crystal  space group  system  expt.  theory  remark  result
Rh3Pd5  I-4m2  -  -  PET-OMAD-S (machine-learned potential)  -  stiffness matrix element C44 106.4 GPa; Poisson's ratio (Hill) 0.337; longitudinal wave velocity of the polycrystalline aggregate 5.208 km s⁻¹; transverse acoustic velocity v_T in polycrystalline form 2.585 km s⁻¹; θ_D from elastic constants 357.3 K
ScAsTe  P4/nmm  -  -  PET-OMAD-S (machine-learned potential)  -  stiffness matrix element C44 33.34 GPa; Poisson's ratio (Hill) 0.292; longitudinal wave velocity of the polycrystalline aggregate 4.503 km s⁻¹; transverse acoustic velocity v_T in polycrystalline form 2.440 km s⁻¹; θ_D from elastic constants 292.4 K
Sc2PtGa  P4/mmm  -  -  DFT (PBEsol)  doubtful: differences from other cells or methods may come from unequal k-meshes, smearings or other settings  stiffness matrix element C44 66.74 GPa
Sc4Ag2HgAl  R-3m  cell parameters taken from Sc4Ag2ZnAl  -  hybrid DFT (HSE06)  doubtful: differences from other cells or methods may come from unequal k-meshes, smearings or other settings  stiffness matrix element C44 35.11 GPa
Mn3Pt  Pm-3n  -  Mn3Pt (Pm-3m): ordered moment = 3 μB (for Mn, 77 K, neutron powder diffraction)  DFT (r2SCAN)  not the ground state  stiffness matrix element C44 36.96 GPa; highest spin magnetic moment among all atomic sites 3.860 μ_B; Poisson's ratio (Hill) 0.321; longitudinal wave velocity of the polycrystalline aggregate 4.399 km s⁻¹; transverse acoustic velocity v_T in polycrystalline form 2.258 km s⁻¹; θ_D from elastic constants 304.1 K
Rb2MoBr5I  I4mm  -  -  SevenNet-l3i5 (machine-learned potential)  -  stiffness matrix element C44 4.85 GPa; Poisson's ratio (Hill) 0.316; longitudinal wave velocity of the polycrystalline aggregate 1.883 km s⁻¹; transverse acoustic velocity v_T in polycrystalline form 0.977 km s⁻¹; θ_D from elastic constants 98.19 K
Ti10Mn8FeMo  I4/mmm  -  -  MACE-MPA-0 (machine-learned potential)  -  stiffness matrix element C44 48.41 GPa; Poisson's ratio (Hill) 0.327; longitudinal wave velocity of the polycrystalline aggregate 6.165 km s⁻¹; transverse acoustic velocity v_T in polycrystalline form 3.126 km s⁻¹; θ_D from elastic constants 438.6 K
ErCu2As2  P-3m1  -  -  MACE-MPA-0 (machine-learned potential)  -  stiffness matrix element C44 18.65 GPa; Poisson's ratio (Hill) 0.351; longitudinal wave velocity of the polycrystalline aggregate 4.197 km s⁻¹; transverse acoustic velocity v_T in polycrystalline form 2.009 km s⁻¹; θ_D from elastic constants 254.4 K